First-principles data

formula  space group  system  theory  remark  result  experiment
hexagonal gadolinium(III) chloride  -  [0001] axis strained uniaxially by -1%  DFT-LDA  -  highest spin magnetic moment among all atomic sites 6.933 μB  -
full-Heusler MnNi2Al  -  -  DFT-LDA  -  formation energy from the elements -0.3 eV per atom  MnNi2Al (alloy, Pm-3m): formation enthalpy -128 kJ/mol (high-temperature direct reaction calorimetry)
Bi2InSbTe6  -  isolated sheet  DFT (PBEsol)  doubtful  electron affinity (EA) 4.8 eV  -
HfSnSe4  Cmmm  -  DFT (PBE)  -  crystallographic density D_x 6.168 g/cc; mean distance to the closest neighbouring atom 2.668 angstrom; cell length a 9.005 angstrom; unit cell dimension b 9.208 angstrom; lattice parameter c 3.981 angstrom; average nearest-neighbor distance at the 3-coordinate Se site 2.704 angstrom  -
SnGeSTe  R3m  -  r2SCAN+rVV10  -  computed min. direct gap 0.458 eV  -
cubic rubidium fluosilicate  Fm-3m  [001] axis strained uniaxially by -0.5%  DFT (PBE)  -  lowest optical phonon frequency at Γ (imaginary shown as negative) 53.21 1/cm; one-third of the trace of the high-frequency dielectric tensor 1.879; zero-frequency electronic refractive index (directional average) 1.371; Δn (n_e − n_o) 0.000  unstrained Rb2SiF6 (Fm-3m): refractive index 1.3534 (at 589 nm)
alpha-silicon nitride  P31c  +1.6% (0001) biaxial strain  DFT-LDA  -  perpendicular strain ε_⊥ along the (0001) normal -0.883 %  -
copper (Cu)  -  -  WC  doubtful  isotropic aggregate V_P 5.242 km s⁻¹; polycrystalline transverse sound velocity 2.537 km s⁻¹; θ_D^el 378.2 K  longitudinal speed of sound 5.01 km/s (approximate), transverse speed of sound 2.325 km/s (fcc), Debye temperature 343 K (calorimetric, low temperature)